DFT results

Nb3Mo2 in Fmmm was studied in DFT (LDA), where its density of states within about 0.4 eV of the Fermi level equals 0.852 states/eV per atom. Within DFT (r2SCAN), Ga2Al5P4Sb3 in R3m is found to have a lowest optical phonon at the zone centre (negative if imaginary) of 36.32 cm⁻¹. Within SG4, Mg5ZnTe6 in P-31m (-1% uniaxial strain along [0001]) (remark: without LO-TO splitting) is found to have a top optical phonon of 300 cm⁻¹. Within r2SCAN+rVV10, BiSb3STe5 in R3m is found to have an energy of formation of -0.17 eV per atom. Nb9Fe2Ru in C2/m was studied in DFT (r2SCAN), where its volume equals 16.2 Å³ per atom. CaNi2P2 in I4/mmm was studied in PET-OMat-S (machine-learned potential), where its volume equals 14.3 Å³ per atom. MgPdO3 in R-3 was studied in DFT (r2SCAN), where its volume equals 10.5 Å³ per atom. Within DFT (r2SCAN), MgZn4Te5 in I-4m2 is found to have a static permittivity of 9.9. perovskite YRuO3 (+2.4% biaxial strain in (010), no Poisson relaxation) was studied in hybrid DFT (HSE06), where its largest spin moment on one atom equals 0.709 μB, its energy relative to the unstrained cell equals 19.94 meV/atom and its mean in-plane stress, positive in tension equals 11.07 GPa. Experiment gives unstrained YRuO3 (Pnma) an ordered moment of 0.33 μB (for Ru, 1.7 K, neutron powder diffraction). Within DFT (r2SCAN), Ca2RhNiZn in Cm is found to have a lattice constant a of 6.804 Å, a lattice constant b of 8.705 Å, a lattice constant c of 4.120 Å, a density of 5.245 g/cm³, a mean distance to the nearest neighbour of 2.681 Å and a mean distance from Ni to its 10 nearest neighbours of 2.832 Å. Within r2SCAN+rVV10, Ba3Al4O9 in R-3m (remark: doubtful: it includes the strain energy of another functional's geometry) is found to have an energy of formation of -3.17 eV per atom. Within DFT (PBEsol), Sc4NSe3 in Cmmm is found to have an elastic Debye temperature of 462.5 K. Ni2HfGe2 in I4/mmm was studied in SCAN, where its volume equals 14.2 Å³ per atom. Within DFT (PBEsol), Ti3Si4C7 in R3m (+1% biaxial strain in the (10-10) plane) is found to have a lowest optical phonon at the zone centre (negative if imaginary) of 39.00 cm⁻¹. Within hybrid DFT (HSE06), MgHg3SSe2Te in Cm (+1.2% biaxial strain parallel to (100)) is found to have a calculated smallest direct gap of 0.722 eV, an energy relative to the unstrained cell of 2.223 meV/atom and a mean in-plane stress, positive in tension of 1.029 GPa. HfIrSn in F-43m was studied in DFT (r2SCAN), where its density of states within about 0.2 eV of the Fermi level equals 1.210 states/eV per atom, its mean Fermi velocity equals 2.835 10⁵ m/s, its Drude plasma energy (mean over directions) equals 3.985 eV and its resistivity times mean free path, ρλ (mean over directions) equals 11.34 10⁻¹⁶ Ω m². Ga2B2As3Sb in Cm was studied in OFR2 (remark: doubtful: it includes the strain energy of another functional's geometry), where its energy of formation equals 0.00 eV per atom. Within DFT (r2SCAN), SbNO in Cc (+0.5% biaxial strain parallel to (001)) is found to have a volume of 20.3 Å³ per atom. Cs2TiSe3 in Cmcm (-2% biaxial strain parallel to (010)) was studied in hybrid DFT (HSE06), where its volume equals 34.7 Å³ per atom. Sn2Ge3Se2Te2S in Cm was studied in DFT (PBEsol), where its volume equals 25.2 Å³ per atom. In3Al2As5 in R3m (+4.5% uniaxial strain parallel to [0001]) was studied in vdW-DF3-opt1, where its energy relative to the unstrained cell equals 15.79 meV/atom and its uniaxial stress, positive in tension equals 4.309 GPa. Ni3Ge in P63/mmc (+2.4% uniaxial strain parallel to [1-100]) was studied in DFT (r2SCAN), where its calculated band gap equals 0.00 eV. Ga2AlN2P in P3m1 was studied in RPA@r2SCAN, where its energy of formation equals -0.57 eV per atom. zircon-type hafnium silicate (-1.5% biaxial strain parallel to (001)) was studied in PET-OMat-S+D3(BJ) (machine-learned potential), where its energy relative to the unstrained cell equals 6.472 meV/atom and its mean in-plane stress, positive in tension equals -6.576 GPa.